Comparing methods with experiment: volume

### C6H4CuN2O10 (C2/c)
| source | value | notes |
|---|---|---|
| r2SCAN+U+rVV10 | 9.59 Å³/atom | calculated |
| r2SCAN+rVV10 | 9.58 Å³/atom | calculated |
| lab | 10.21 Å³/atom | 293 K, diffraction |

### AlCl3·6H2O (R-3c)
| source | value | notes |
|---|---|---|
| r2SCAN+rVV10 | 10.48 Å³/atom | calculated |
| lab | 10.92 Å³/atom | diffraction |

### C6H3F3 (C2/c)
| source | value | notes |
|---|---|---|
| r2SCAN+D4 | 10.79 Å³/atom | calculated |
| PET-MAD-S 1.6+D3(BJ) (machine-learned potential) | 10.79 Å³/atom | calculated |
| r2SCAN+rVV10 | 10.48 Å³/atom | calculated |
| HSE06+D3(BJ) | 11.3 Å³/atom | calculated |
| r2SCAN+D3(BJ)+SOC | 10.71 Å³/atom | calculated |
| HSE06+D3 | 11.06 Å³/atom | calculated |
| rev-vdW-DF2 | 10.85 Å³/atom | calculated |
| r2SCAN+D3(BJ) | 10.72 Å³/atom | calculated |
| lab | 11.65 Å³/atom | 233 K, diffraction |

### CaSO4·2H2O gypsum
| source | value | notes |
|---|---|---|
| r2SCAN+D3 | 9.99 Å³/atom | calculated |
| r2SCAN+rVV10 | 9.96 Å³/atom | calculated |
| the RPA on the volume (on r2SCAN's orbitals) | 10.19 Å³/atom | calculated |
| DFT-r2SCAN | 10.16 Å³/atom | calculated |
| the RPA on the volume (on PBEsol's orbitals) | 10.29 Å³/atom | calculated |
| lab | 10.32 Å³/atom | 320 K, diffraction |

### alpha-quartz-type GaAsO4 (P3121)
| source | value | notes |
|---|---|---|
| PBE+D3 | 13.89 Å³/atom | calculated |
| DFT-PBEsol | 13.83 Å³/atom | calculated |
| DFT-HSE06 | 14.32 Å³/atom | calculated |
| DFT-PBE | 14.64 Å³/atom | calculated |
| revPBE+D3 | 13.77 Å³/atom | calculated |
| PBE0 | 14.29 Å³/atom | calculated |
| DFT-r2SCAN | 13.75 Å³/atom | calculated |
| rVV10 | 13.88 Å³/atom | calculated |
| lab | 13.61 Å³/atom | 173 K, diffraction |
| lab | 13.63 Å³/atom | 293 K, diffraction |

### KSb2F7 (P21/c)
| source | value | notes |
|---|---|---|
| r2SCAN+rVV10 | 15.89 Å³/atom | calculated |
| lab | 16.87 Å³/atom | diffraction |

### C9H8MnO6 (P21)
| source | value | notes |
|---|---|---|
| r2SCAN+rVV10 | 9.42 Å³/atom | calculated |
| lab | 10.21 Å³/atom | 293 K, diffraction |

### C6H19N4O7P (P21)
| source | value | notes |
|---|---|---|
| r2SCAN+rVV10 | 8 Å³/atom | calculated |
| lab | 8.41 Å³/atom | 130 K, diffraction |
| lab | 8.35 Å³/atom | 130 K, diffraction |

### phosgenite-type Pb2(CO3)Br2
| source | value | notes |
|---|---|---|
| DFT-r2SCAN | 20.01 Å³/atom | calculated |
| r2SCAN+rVV10 | 19.55 Å³/atom | calculated |
| PET-MAD-S 1.6 (machine-learned potential) | 20.09 Å³/atom | calculated |
| DFT-PBEsol | 19.39 Å³/atom | calculated |
| lab | 19.67 Å³/atom | diffraction |

### WC-type TaN
| source | value | notes |
|---|---|---|
| DFT (LDA) | 10.4 Å³/atom | calculated |
| RPBE | 11.04 Å³/atom | calculated |
| DFT-r2SCAN | 10.77 Å³/atom | calculated |
| MS-B86bl | 10.78 Å³/atom | calculated |
| DFT-HSE06 | 10.67 Å³/atom | calculated |
| SG4 | 10.64 Å³/atom | calculated |
| TM | 10.78 Å³/atom | calculated |
| SevenNet-0 (machine-learned potential) | 10.95 Å³/atom | calculated |
| lab | 10.78 Å³/atom | diffraction |

### Sm2Ru5Ga9 (I4/mmm)
| source | value | notes |
|---|---|---|
| DFT-r2SCAN | 16 Å³/atom | calculated |
| lab | 16.05 Å³/atom | 293 K, diffraction |

### C3H10NO5P (P21/c)
| source | value | notes |
|---|---|---|
| r2SCAN+rVV10 | 9.07 Å³/atom | calculated |
| lab | 9.46 Å³/atom | 293 K, diffraction |